{"formula": "CdZnS2", "sg": "P3m1", "case": "+2% uniaxial strain along [0001]", "xc": "HSE06@PBE", "computed band gap [eV]": 2.3}
{"formula": "Hg4MgSeTe4", "sg": "No. 82", "xc": "HSE03", "computed band gap [eV]": 0.3}
{"formula": "M'-type YTaO4", "case": "at 7.5 GPa", "xc": "SevenNet-l3i5 (machine-learned potential)", "V/N [Å³/atom]": 12, "experimental value": "YTaO4 (P2/c) at ambient pressure: volume 12.25 Å³/atom (diffraction)"}
{"formula": "MoReSe4", "sg": "No. 187", "case": "at 4.5 GPa", "xc": "rev-vdW-DF2", "a [Å]": 3.232, "lattice parameter c [Å]": 12.42, "density [g/cc]": 8.838, "average nearest-neighbor distance ⟨dNN⟩ [Å]": 2.524, "d_min(Se–first shell) [Å]": 2.521, "maximum distance from Se to its first-shell neighbors [Å]": 2.527}
{"formula": "rock-salt HfC", "sg": "Fm-3m", "case": "+0.5% biaxial strain in the (001) plane", "xc": "DFT-PBEsol", "computed band gap [eV]": 0.0}
{"formula": "P2O5", "sg": "Fdd2", "xc": "DFT-PBEsol", "V/N [Å³/atom]": 13, "experimental value": "volume 12.45 Å³/atom (diffraction)"}
{"formula": "WSSe", "sg": "No. 8", "case": "uniaxially strained by -1.5% along [010]", "xc": "PBE+D3(BJ)", "harmonic average of the effective mass of holes over crystal directions [m_e]": 0.779, "total energy per atom referenced to zero strain [meV/atom]": 2.918, "uniaxial stress (tension positive) [GPa]": -3.388}
{"formula": "Ge2MoCrTe6", "case": "atomically thin sheet, in-plane uniaxial ε = +0.5%, ⊥ shortest lattice translation", "xc": "DFT-PBE", "electron affinity [eV]": 4.8}
{"formula": "MnZnOTe", "sg": "No. 156", "xc": "DFT-r2SCAN", "mean density of states in a window of roughly ±0.2 eV centred on EF [states/eV per atom]": 0.059, "spin polarization around the Fermi energy [%]": 53.43, "maximum site-projected spin moment [μB]": 4.530}
{"formula": "KAgBr3", "sg": "No. 161", "xc": "revPBE+D3(BJ)", "mean density of states in a window of roughly ±0.2 eV centred on EF [states/eV per atom]": 0.326}
{"formula": "ScAlN2", "sg": "No. 156", "xc": "DFT-PBEsol", "remark": "without LO-TO splitting", "highest Γ-point phonon frequency [cm^-1]": 662}
{"formula": "RbLaMoO5", "sg": "No. 129", "case": "at 3 GPa", "xc": "DFT (LDA)", "computed band gap [eV]": 3.0}
{"formula": "In2TeSe", "case": "sheet", "xc": "SevenNet-l3i5 (machine-learned potential)", "remark": "without LO-TO splitting", "highest Γ-point phonon frequency [cm^-1]": 194}
{"formula": "SnGe6SeTe6", "sg": "No. 8", "case": "uniaxially strained by +3% along [100]", "xc": "DFT-PBE", "computed minimum direct band gap [eV]": 0.490}
{"formula": "CdAs2SnS6", "case": "atomically thin sheet", "xc": "optB88-vdW", "E_form [eV per atom]": -0.2}
{"formula": "Cu5Cl3Br2", "sg": "No. 71", "xc": "PET-OMat-S (machine-learned potential)", "V/N [Å³/atom]": 18}
{"formula": "In2GeSiO7", "sg": "No. 8", "case": "(100) plane strained biaxially by +1.6%", "xc": "DFT-PBEsol", "total energy per atom referenced to zero strain [meV/atom]": 3.259, "⟨σ∥⟩ (tension positive) [GPa]": 2.781}
{"formula": "ScLuAl2O6", "sg": "No. 51", "case": "at 4 GPa", "xc": "DFT-PBE", "a [Å]": 7.419, "lattice constant b [Å]": 5.150, "lattice parameter c [Å]": 5.100, "density [g/cc]": 6.304, "average nearest-neighbor distance ⟨dNN⟩ [Å]": 1.929, "d_min(O–first shell) [Å]": 1.865}
{"formula": "antiperovskite Sc3AlC", "sg": "No. 221", "xc": "PET-MAD-S 1.6 (machine-learned potential)", "remark": "without LO-TO splitting", "highest Γ-point phonon frequency [cm^-1]": 494}
{"formula": "L10 PdZn", "sg": "P4/mmm", "case": "+1.6% uniaxial strain along [001], other dimensions held", "xc": "PET-MAD-S 1.6 (machine-learned potential)", "lowest ω_opt(Γ) (< 0 if imaginary) [cm^-1]": 168.9}
{"formula": "Fe3Co2Ni", "sg": "No. 123", "xc": "EAM (force field)", "V/N [Å³/atom]": 11}
{"formula": "Ti2Te3", "sg": "No. 163", "case": "uniaxially strained by +0.8% along [0001]", "xc": "DFT-r2SCAN", "V/N [Å³/atom]": 25}
{"formula": "beta-Si3N4", "sg": "P63/m", "case": "+1.2% biaxial strain in the (0001) plane", "xc": "DFT-PBEsol", "lowest ω_opt(Γ) (< 0 if imaginary) [cm^-1]": 181.6}
{"formula": "In3GaTe2Se2", "sg": "No. 5", "xc": "MS2", "remark": "doubtful: it includes the strain energy of another functional's geometry", "E_form [eV per atom]": -0.3}